{"formula": "TaNbO4", "sg": "P21", "xc": "r2SCAN meta-GGA", "bulk elastic modulus [GPa]": 242}
{"formula": "bismuth vanadium oxide Bi3V16O32", "sg": "P1", "xc": "r2SCAN+U", "bulk elastic modulus [GPa]": 151}
{"formula": "lead yttrium oxide PbY2O2", "sg": "I4/mmm", "xc": "r2SCAN meta-GGA", "bulk elastic modulus [GPa]": 66}
{"formula": "aluminum vanadium fluoride Al2VF9", "sg": "P-3m1", "xc": "r2SCAN+U", "bulk elastic modulus [GPa]": 128}
{"formula": "L12 Fe3Ge", "xc": "r2SCAN meta-GGA", "bulk elastic modulus [GPa]": 170}
{"formula": "molybdenum manganese arsenide MoMnAs2", "sg": "P2_1/m", "xc": "r2SCAN meta-GGA", "bulk elastic modulus [GPa]": 107}
{"formula": "magnesium iron oxide Mg2FeO4", "sg": "Cmmm", "xc": "r2SCAN+U", "bulk elastic modulus [GPa]": 135}
{"formula": "Ag1 Sb2 Te4", "sg": "R-3m", "xc": "r2SCAN+rVV10", "bulk elastic modulus [GPa]": 38}
{"formula": "MgTi3N", "sg": "Pm-3m", "xc": "r2SCAN meta-GGA", "bulk elastic modulus [GPa]": 149}
{"formula": "As1 Cd1 P1", "sg": "I2_12_12_1", "xc": "r2SCAN+rVV10", "bulk elastic modulus [GPa]": 51}
{"formula": "intermetallic Co2GaSn", "sg": "Fm-3m", "xc": "r2SCAN meta-GGA", "bulk elastic modulus [GPa]": 159}
{"formula": "In1 Sb3 Se6", "sg": "P2_1/m", "xc": "r2SCAN+rVV10", "bulk elastic modulus [GPa]": 27}
{"formula": "ordered Hf0.5Ti0.5C", "sg": "R-3m", "xc": "r2SCAN meta-GGA", "bulk elastic modulus [GPa]": 250}
{"formula": "Ag2 Be1 Si1 Te4", "sg": "I-4", "xc": "r2SCAN meta-GGA", "bulk elastic modulus [GPa]": 50}
{"formula": "yttrium telluride YTe2", "sg": "P4/nmm", "xc": "r2SCAN+rVV10", "bulk elastic modulus [GPa]": 65}
{"formula": "Cl1 I1 Sr1", "sg": "Pnma", "xc": "r2SCAN+rVV10", "bulk elastic modulus [GPa]": 21}
{"formula": "lanthanum tin telluride La2SnTe", "sg": "I4_1/amd", "xc": "r2SCAN meta-GGA", "bulk elastic modulus [GPa]": 51}
{"formula": "NbCrSi", "sg": "P-62m", "xc": "r2SCAN meta-GGA", "bulk elastic modulus [GPa]": 174}
{"formula": "MgAl", "sg": "I41/amd", "xc": "r2SCAN meta-GGA", "bulk elastic modulus [GPa]": 60}
{"formula": "intermetallic TcCuAl2", "sg": "P4/mmm", "xc": "r2SCAN meta-GGA", "bulk elastic modulus [GPa]": 177}
{"formula": "Br6 Rb2 Te1", "sg": "I4/m", "experiment": "Br6 Rb2 Te1 (Fm-3m): bulk modulus 15.25 GPa (powder, synchrotron X-ray diffraction to 6.8 GPa)", "xc": "r2SCAN meta-GGA", "bulk elastic modulus [GPa]": 12}
{"formula": "orthorhombic YFeO3", "sg": "Pnma", "xc": "r2SCAN meta-GGA", "bulk elastic modulus [GPa]": 193}
{"formula": "F2 O9 Pb2 Ti4", "sg": "C2/m", "xc": "r2SCAN+rVV10", "bulk elastic modulus [GPa]": 135}
{"formula": "Li2BeSiS4", "sg": "I-4", "xc": "r2SCAN meta-GGA", "bulk elastic modulus [GPa]": 54}
{"formula": "intermetallic Fe7Ga3", "sg": "C2/m", "xc": "r2SCAN meta-GGA", "bulk elastic modulus [GPa]": 152}
{"formula": "neodymium uranium oxide Nd6UO12", "sg": "R-3", "xc": "r2SCAN meta-GGA", "bulk elastic modulus [GPa]": 136}
{"formula": "Ag2 Mg1 S4 Si1", "sg": "I-42m", "xc": "r2SCAN+rVV10", "bulk elastic modulus [GPa]": 67}
{"formula": "wurtzite-derived ZnSiN2", "xc": "r2SCAN meta-GGA", "bulk elastic modulus [GPa]": 212}
{"formula": "CuHg2GaS4", "sg": "I-4", "xc": "r2SCAN meta-GGA", "bulk elastic modulus [GPa]": 70}
{"formula": "Al1 O3 Sb1", "sg": "R-3", "xc": "r2SCAN+rVV10", "bulk elastic modulus [GPa]": 49}
{"formula": "Co1 F1 O1", "sg": "P2_1", "xc": "r2SCAN+U", "bulk elastic modulus [GPa]": 167}
{"formula": "Ag2 Cd1 Ge1 Se2 Te2", "sg": "C2", "xc": "r2SCAN+rVV10", "bulk elastic modulus [GPa]": 43}